DFT results

We ran PBEsol on Mn2Co3Si [P-3m1] and found that its net magnetic moment is 1.5 μB per atom. When cubic LaTiO3 [Pm-3m] is calculated with r2SCAN, the density is 6.395 g/cm³, the mean distance to the nearest neighbour is 2.131 Å, the lattice constant a is 3.936 Å and the mean distance from the Ti site to its 6 nearest neighbours is 1.968 Å. In experiments on it, a = 3.92 Å (diffraction).